First-principles data

| Compound | Symmetry | Case | Theory | Remark | Result | lab value |
|---|---|---|---|---|---|---|
| RuO2 | P42/mnm | +1.5% biaxial strain in the (110) plane | r²SCAN | - | volume 10.6 Å³ per atom | unstrained RuO2 (P42/mnm): volume = 10.46 Å³/atom (diffraction) |
| AlInSc2N4 | R-3m | - | r²SCAN | - | unit-cell parameter a 3.155 angstrom; cell length c 30.56 angstrom; ρ 5.442 g/cm³; average nearest-neighbour interatomic distance 2.200 angstrom; smallest first-neighbour distance of nitrogen 2.139 angstrom; d_max from N to its first coordination shell 2.291 angstrom | - |
| AlGa2BN4 | P3m1 | - | r²SCAN | - | volume 9.8 Å³ per atom | - |
| SnCdAg2STe3 | Cm | - | PBEsol | - | volume 30.2 Å³ per atom | - |
| LaRhP | I41md | - | PBEsol | without LO-TO splitting | highest-frequency Γ mode without LO–TO splitting 334 1/cm | - |
| FeW3 | R-3m | - | LDA | - | total magnetic moment per atom 0.00 Bohr magnetons per atom | - |
| RhYLi2O4 | P2/m | on the lattice of Li2ScRhO4 | HSE06 | - | theoretical E_gap 3.16 eV | - |
| AuMn3N | Pm-3m | - | HSE06 | not the ground state | total magnetic moment per atom 2.29 Bohr magnetons per atom | - |
| In2GeI4 | C2/m | on the lattice of In2SnI4 | PBEsol | - | average nearest-neighbour interatomic distance 3.089 angstrom; average distance from the Ge site to its 6 nearest neighbors 3.037 angstrom | - |
| VIr3 | Pm-3m | - | r²SCAN | - | unit-cell parameter a 3.816 angstrom; ρ 18.75 g/cm³; average nearest-neighbour interatomic distance 2.698 angstrom | a = 3.812 Å (diffraction) |
| Pt4SeS3 | I-42m | - | PET-OMAD-S (machine-learned potential) | - | bulk modulus B 120 GPa | - |
| CuAuIrTi | Pmmm | - | PBEsol | - | density of states N(E) averaged over approximately EF ± 0.2 eV 0.932 states/eV per atom; mean Fermi velocity ⟨vF⟩ 2.521 10⁵ m/s; Hill shear modulus 66.85 GPa; VRH Young's modulus 181.8 GPa; direction-averaged ωp 3.873 eV; orientation-averaged ρλ product 10.65 10⁻¹⁶ Ω m² | - |
| AlPdTi | P6_3/mmc | +1% biaxial strain in the (0001) plane | PET-OMAD-S (machine-learned potential) | - | strain energy 2.832 meV/atom; mean biaxial stress (tension positive) 2.997 GPa | - |
| Ga2Zr | Cmcm | - | LDA | - | volume 17.5 Å³ per atom | Ga2Zr (Cmmm): volume = 17.69 Å³/atom (diffraction) |
| Cd2Mg2SeS3 | Pmm2 | - | PET-OMat-S (machine-learned potential) | - | Hill shear modulus 37.00 GPa; VRH Young's modulus 94.11 GPa; Γ-point frequency of the computational cell's topmost phonon branch 264.8 1/cm; mixing energy relative to MgCdS2 and MgCdSe2 in the Pmmn structure 13.07 meV/atom; ν (Hill average) 0.272; vL (polycrystal) 5.059 km/s | - |
| Sn2CuBa | R-3m | - | MACE-MPA-0 (machine-learned potential) | - | lowest optical phonon frequency at Γ (imaginary shown as negative) 51.54 1/cm | - |
| ZrSnSSe3 | P3m1 | at 2 GPa | RS-DDH | - | theoretical E_gap 0.97 eV | - |
| CuCa2O3 | Immm | -1% biaxial strain in the (100) plane | CHGNet 0.3.0 (machine-learned potential) | - | lowest optical phonon frequency at Γ (imaginary shown as negative) 110.0 1/cm | - |
| AlB3N3P | R3m | - | r²SCAN | - | lowest optical phonon frequency at Γ (imaginary shown as negative) 151.0 1/cm | - |
| MgCd2WO6 | R3 | +4.5% shear strain between [0001] and [11-20] | evGW0@r2SCAN | - | theoretical E_gap 4.05 eV | - |
| TaNiGa | F-43m | +2% biaxial strain in the (001) plane, other dimensions held | HSE06 | - | theoretical direct gap Eg,dir 0.371 eV; strain energy 15.61 meV/atom; mean biaxial stress (tension positive) 7.741 GPa | - |
| Ga2Ru2YC | P4/mmm | - | SevenNet-0 (machine-learned potential) | - | Hill shear modulus 48.48 GPa; VRH Young's modulus 132.2 GPa; single-crystal elastic constant C11 280.0 GPa; single-crystal elastic constant C12 102.5 GPa; single-crystal elastic constant C13 121.5 GPa; single-crystal elastic constant C33 211.2 GPa | - |
| RhPt3 | Pmmm | - | HSE12s | - | density of states N(E) averaged over approximately EF ± 0.2 eV 1.301 states/eV per atom; mean Fermi velocity ⟨vF⟩ 3.697 10⁵ m/s | - |
| Zn2CuLa | R3m | - | r²SCAN | - | basal-plane resistivity scaling figure of merit (ρ0λ) 12.47 10⁻¹⁶ Ω m²; out-of-plane (c-axis) ρλ product 18.67 10⁻¹⁶ Ω m² | - |